We ran r2SCAN on In₆MgSn₂ [P3̄m1] (remark: doubtful: it includes the strain energy of another functional's geometry) and found that its heat of formation is 0.05 eV/atom. When HoMgSn [I4/mmm] is calculated with HSE06, the density of states within about 0.2 eV of the Fermi energy is 0.289 states/eV per atom, the DOS spin polarization near EF is 4.15 % and the largest atomic spin magnetic moment is 4.077 μ_B. Measurements on it find an ordered moment of 9.86 μB (for Ho, 2 K, neutron powder diffraction). When a neutral strontium-on-zinc antisite (Sr_Zn) in PtSrZn [P4/nmm] (24 atoms per supercell, pure elements as reference) is calculated with PBEsol, the E_f is 0.99 eV. When a neutral silver interstitial (Agᵢ) in Ag₃AlCa₂Sn₄ [P4̄m2] (30 atoms per supercell, pure elements as reference) is calculated with optB88-vdW (remark: doubtful: it includes the strain energy of another functional's geometry), the E_f is 1.41 eV. We ran r2SCAN on the (11-20) surface of AuCrTe2 [R-3m] (7.9 Å film) and found that its magnetization M is 0.75 μB per atom. When Ca₃O₁₆S₂Te₃Zr₃ [P1] (distant pair) is calculated with MACE-MPA-0 (machine-learned potential), the pairwise interaction energy ΔE_int (positive = repulsive) is 0.146 eV. We ran PET-MAD-S 1.6 (machine-learned potential) on Cu₂P₈SiSn₃Zn₂ [C2] and found that its transverse elastic wave velocity in the polycrystal is 2.772 km/s and its Debye temperature (elastic) is 334.3 K. When Ti substituting for Hf in HfNi2ZnAl4 [I4/mmm] (1 in 4) is calculated with optB88-vdW, the density of states within about 0.4 eV of the Fermi energy is 0.393 states/eV per atom.